Simulation summary

r2SCAN+U predicts that wolframite-type manganese(II) molybdate has a calculated lowest direct bandgap of 1.91 eV.
r2SCAN+rVV10 gives C4H6CuN3 in I-42d a calculated lowest direct bandgap of 2.58 eV.
r2SCAN+rVV10 predicts that ZrY2Cs2S6 in C2/m has a calculated lowest direct bandgap of 2.52 eV.
HSE06 gives CuPO3 in R-3 a calculated lowest direct bandgap of 3.74 eV and a calculated band gap with SOC of 3.58 eV.
HSE06 predicts that barium tellurite in Pnma has a calculated lowest direct bandgap of 4.41 eV, a calculated band gap with SOC of 4.38 eV and a calculated minimum direct band gap with spin-orbit coupling of 4.38 eV. As measured, BaTeO3 (P21/m) has a smallest direct gap of 3.8 eV (powder, diffuse reflectance) and an optical gap of 3.8 eV (from a Tauc plot for direct transitions, at an unstated temperature, by diffuse reflectance, on a powder).
HSE06 gives monoclinic KLuW a calculated lowest direct bandgap of 5.10 eV, a calculated band gap with SOC of 5.05 eV and a calculated minimum direct band gap with spin-orbit coupling of 5.08 eV.
HSE06 gives LiUO2(PO4)·4H2O in P4/n a calculated lowest direct bandgap of 4.86 eV, a calculated band gap with SOC of 4.55 eV and a calculated minimum direct band gap with spin-orbit coupling of 4.55 eV.
HSE06 predicts that TiHfCuS4 in Imma has a calculated lowest direct bandgap of 0.83 eV.
HSE06 predicts that Np3NaCs3S8 in R-3m has a calculated lowest direct bandgap of 2.23 eV.
r2SCAN+rVV10 gives TaRb3Te2Se2 in Fmm2 a calculated lowest direct bandgap of 1.94 eV and a calculated band gap with SOC of 1.85 eV.
HSE06 predicts that silver tetrathioarsenate in P-43n has a calculated lowest direct bandgap of 1.39 eV and a calculated band gap with SOC of 1.38 eV.
HSE06 predicts that SmNaTe2 in R-3m (remark: 4f levels left out) has a calculated lowest direct bandgap of 2.82 eV, a calculated band gap with SOC of 1.42 eV and a calculated minimum direct band gap with spin-orbit coupling of 2.50 eV.
HSE06 predicts that KLi2AcAs2 in P-3m1 has a calculated lowest direct bandgap of 1.93 eV, a calculated band gap with SOC of 1.47 eV and a calculated minimum direct band gap with spin-orbit coupling of 1.81 eV.
r2SCAN+rVV10 predicts that Cd2Cu2Ba3Sb4 in P-3m1 has a calculated lowest direct bandgap of 0.44 eV and a calculated band gap with SOC of 0.17 eV.
HSE06 gives Ga2TlKBr8 in R-3 a calculated lowest direct bandgap of 4.91 eV, a calculated band gap with SOC of 4.74 eV and a calculated minimum direct band gap with spin-orbit coupling of 4.76 eV.
HSE06 gives V2TiBaO8 in P-3m1 a calculated lowest direct bandgap of 3.76 eV and a calculated band gap with SOC of 3.75 eV.